Crystal; Space group; Case; Theory; Mean atomic volume [Å³ per atom]; experiment
HfPtGe2 (hafnium platinum germanide); Pmn21, #31; +1% (001) biaxial strain; PET-OMAD-S (machine-learned potential); 17.6; -
rock-salt RbBr; Fm-3m; -; r²SCAN; 41.5; volume 40.65 Å³/atom (diffraction)
Ruddlesden-Popper strontium orthotitanate; -; 6 GPa; CHGNet 0.3.0 (machine-learned potential); 13.4; Sr2TiO4 (I4/mmm) at ambient pressure: volume 13.58 Å³/atom (diffraction)
CaInNH2; P-6m2, #187; 1 GPa; vdW-DF-cx; 18.6; -
BaSrHf2O6 (barium strontium hafnium oxide); P4/mmm, #123; [010] axis strained uniaxially by +2%; r²SCAN; 14.4; -
pyrargyrite silver thioantimonite; R3c, #161; -1.6% (0001) biaxial strain; PET-OMAD-S+D3(BJ) (machine-learned potential); 19.7; unstrained Ag3SbS3 (R3c): volume 21.91 Å³/atom (diffraction)
SnGe5Se2Te4; Cm; -2% uniaxial strain along [001]; PET-OMat-S (machine-learned potential); 27.3; -
InGaAl4N6 (indium gallium aluminum nitride); P3m1, #156; -0.75% (0001) biaxial strain; GGA-PBEsol; 11.3; -